LiCu₂Bi₇Sb₂ (R3m, rhombohedral) | r²SCAN+rVV10 | shear modulus: 14 GPa | Young's modulus: 37 GPa
LuYB₂O₆ (C2/m, monoclinic) | r²SCAN0, of the electrons alone, at long wavelengths | birefringence: 0.016 | refractive index: 1.767
Ti₆Si₂N (P6̄2m, hexagonal) | GGA-PBEsol | density: 4.85 g/cm³ | states at Fermi level: 0.40 per eV per atom
dysprosium borate (Pnma, orthorhombic) | r²SCAN | density: 6.92 g/cm³ | energy above competing phases: 55 meV/atom; vs measured: DyBO3 (χ-DyBO3 (triclinic), P-1): density 7.113 g/cm³ (polymorph made under high pressure)
KAgTa₂O₆ (R32, rhombohedral) | r²SCAN | net magnetic moment: 0.00 μB/atom
PrNi₂AlSi₂ (Cmmm, orthorhombic) | r²SCAN | phonon-limited resistivity at 300 K: 18.8 μΩ cm
schafarzikite-type zinc antimonite, temperature: 900, bands: hse06, carriers: electrons, doping: 19 | AMSET without the carriers' screening of phonons (r²SCAN's bands fitted to HSE06's, with spin-orbit coupling) | Seebeck coefficient with 10¹⁹ electrons per cm³ at 900 K by AMSET: -544 μV/K | peak power factor with electrons at 900 K by AMSET: 4.5 μW/(cm K²) | peak power factor with electrons at 900 K by AMSET along the best axis: 11.3 μW/(cm K²) | ratio of the best axis's peak power factor with electrons at 900 K by AMSET to the worst axis's at that doping: 9.6 | peak figure of merit with electrons at 900 K for an assumed lattice: 0.32
Nb₃MoN₄ (P6̄m2, hexagonal), spin-orbit: if heavy | r²SCAN | resistivity at 300 K of a square wire 8 nm wide in r2SCAN, with any correction for spin-orbit coupling: 30.0 μΩ cm
K₂HfReO₆(112̄0) surface (R3̄m, rhombohedral) | r²SCAN+rVV10 | surface energy: 0.95 J/m2
IrTe2 (P-1) | r²SCAN, from the optical spectrum | plasma energy of the free electrons: 3.21 eV; vs measured: IrTe2 (P-3m1): plasma energy 4.84 eV (roughly, in the basal plane, at 300 K, by optical reflectance, on a single crystal)
MgSn₂O₃ (Pnma, orthorhombic) | Boltzmann equation in the hybrid HSE06 | share of the lattice thermal conductivity that is tunnelling between modes at 300 K by the Boltzmann equation in HSE06: 18.73 % | ratio of the best direction's lattice thermal conductivity to the worst's at 300 K by the Boltzmann equation in HSE06: 2.18 | lattice thermal conductivity in its worst direction at 300 K by the Boltzmann equation in HSE06: 1.63 W/(m K) | mean width of the phonons, as a share of their frequency, at 300 K by the Boltzmann equation in HSE06: 4.58 % | mean lattice thermal conductivity in HSE06 at 300 K: 2.3 W/(m K)
KWO₃ (Pm3̄m, cubic) | r²SCAN | density: 7.45 g/cm³ | cohesive energy: 5.80 eV/atom | states at Fermi level: 0.197 per eV per atom
AgAuInAlTe₄ (I4̄, tetragonal), temperature: 300 | Boltzmann equation in r²SCAN+rVV10 | mean width of the phonons, as a share of their frequency, at 300 K by the Boltzmann equation in r2SCAN: 10.00 %
Ag₃Ge₂Si₃P₆ (I4̄3m, cubic) | r²SCAN | formation energy: -0.15 eV/atom
hafnium tungstate (C2/c, monoclinic) | r²SCAN | density: 6.46 g/cm³ | energy above competing phases: 43 meV/atom | cohesive energy: 6.77 eV/atom
FeAlN₂ (Pna2₁, orthorhombic) | r²SCAN | free path beyond which half of the heat is carried at 300 K by the Boltzmann equation in r2SCAN: 406.7 nm | share of the heat-carrying phonons' scattering that is by four-phonon collisions at 300 K by the Boltzmann equation in r2SCAN: 3.1 %
Ca₂MgN (R3̄m, rhombohedral) | r²SCAN | volume: 23.9 Å³/atom
Na₃Li₃As₂ (Cmce, orthorhombic) | r²SCAN | energy above competing phases: 20 meV/atom
NbSe₅ (Cmcm, orthorhombic) | rev-vdW-DF2 | formation energy: -0.42 eV/atom
MoGeAs (C2/m, monoclinic) | HSE | formation energy: -0.23 eV/atom
W₄As₂Se₁₁ (P3, trigonal) | r²SCAN+rVV10 | calculated band gap: 1.52 eV
KAgSnS₃ (Pc, monoclinic) | r²SCAN | formation energy: -0.69 eV/atom
BaGa₃AlThN₆ (P1, triclinic) | r²SCAN | energy above competing phases: 97 meV/atom
C40 tantalum disilicide(224̄3) surface (P6₂22, hexagonal) | r²SCAN+rVV10 | work function: 4.53 eV; vs measured: TaSi2 (P6222): work function 4.71 eV (298 K)
Ru2VSi (P4/mmm), (111) surface | r²SCAN | work function: 4.16 eV
Lu₂AsTe (R3̄m, rhombohedral) | r²SCAN+rVV10 | density: 9.28 g/cm³ | energy above competing phases: 26 meV/atom | cohesive energy: 5.27 eV/atom | states at Fermi level: 0.34 per eV per atom
Zr₄Tc (I4/m, tetragonal), spin-orbit: if heavy | anisotropic Eliashberg theory in r²SCAN | superconducting temperature by anisotropic Eliashberg theory in r2SCAN, with any correction for spin-orbit coupling: 4.5 K
sinoite (disilicon dinitride oxide) | r²SCAN | electrons' distance to the next band at their edge: 1.65 eV | holes' least distance to the next band, among the states near their edge: 0.37 eV | hole mass in the lightest direction: 2.17 mₑ | hole mass in the heaviest direction: 5.73 mₑ | distance from the holes' edge to the other spin's: 0.00 eV | holes' distance to the next band at their edge: 0.83 eV
Ge₄WO₁₁ (P1̄, triclinic) | HSE | calculated least direct gap: 4.03 eV | calculated band gap with spin-orbit coupling: 4.01 eV
Ba₈Pb₂Sn₃Sb₃O₂₄ (Pm3̄m, cubic) | r²SCAN | volume: 15.0 Å³/atom
Si₂O₃Cl₂ (I2₁3, cubic) | r²SCAN | formation energy: -2.44 eV/atom
Li2BeSi4C8 (Imm2) | G0W0@r²SCAN | least direct gap by G0W0 from r2SCAN: 3.56 eV | excess of the least direct gap over the band gap by G0W0 from r2SCAN: 0.36 eV